With r2SCAN, we obtain for tetragonal RbTlCeF6 (#102) a calculated minimum direct energy gap of 2.25 eV and a calculated fundamental gap including spin–orbit effects of 2.16 eV. Calculations on tetragonal Sr2MnNbO6 (#87) with HSE06 yield a calculated minimum direct energy gap of 2.34 eV. Calculations on monoclinic C16H16Cl2O2Sn (#9) with HSE06 yield a calculated minimum direct energy gap of 5.20 eV, a calculated fundamental gap including spin–orbit effects of 5.20 eV and a calculated direct band gap with SOC of 5.20 eV. Calculations on monoclinic HgC4N3H5Cl2 (#11) with GW (G₀W₀@r2SCAN) yield a calculated minimum direct energy gap of 4.72 eV, a quasiparticle residue at the top of the valence band of 0.78, a Z_CBM of 0.81, a calculated fundamental gap including spin–orbit effects of 4.66 eV and a calculated direct band gap with SOC of 4.69 eV. With r2SCAN, we obtain for CsHgF6 (C2/m) a calculated minimum direct energy gap of 0.54 eV and a calculated fundamental gap including spin–orbit effects of 0.46 eV. Calculations on rhombohedral Na6PtAs2 (#166) with HSE06 yield a calculated minimum direct energy gap of 0.69 eV, a calculated fundamental gap including spin–orbit effects of 0.32 eV and a calculated direct band gap with SOC of 0.58 eV. With HSE06, we obtain for rhombohedral ZnPtO3 (#148) a calculated minimum direct energy gap of 3.46 eV, a calculated fundamental gap including spin–orbit effects of 3.32 eV and a calculated direct band gap with SOC of 3.48 eV. Calculations on orthorhombic Cu2C3N3H3I2 (#36) with r2SCAN yield a calculated minimum direct energy gap of 1.09 eV and a calculated fundamental gap including spin–orbit effects of 1.02 eV. Calculations on cubic LaMn3Cr4O12 (#204) with HSE06 yield a calculated minimum direct energy gap of 3.31 eV. With HSE06, we obtain for C11H8FeN4O7 (P-1) a calculated minimum direct energy gap of 1.16 eV. With HSE06, we obtain for orthorhombic Ca2NpS4 (#55) a calculated minimum direct energy gap of 2.46 eV. With HSE06, we obtain for O3-NaVS2 a calculated minimum direct energy gap of 1.42 eV. Calculations on triclinic C5H4O2N4 (#2) with r2SCAN+rVV10 yield a calculated minimum direct energy gap of 3.33 eV. Calculations on monoclinic KYGeS4 (#4) with HSE06 yield a calculated minimum direct energy gap of 3.54 eV and a calculated fundamental gap including spin–orbit effects of 3.44 eV. In experiments on it, the band gap is 3.15 eV. Calculations on tetragonal Np(IO3)4 (#86) with HSE06 yield a calculated minimum direct energy gap of 3.73 eV. Calculations on trigonal RbAgPtBr6 (#149) with HSE06 yield a calculated minimum direct energy gap of 2.18 eV, a calculated fundamental gap including spin–orbit effects of 2.10 eV and a calculated direct band gap with SOC of 2.18 eV.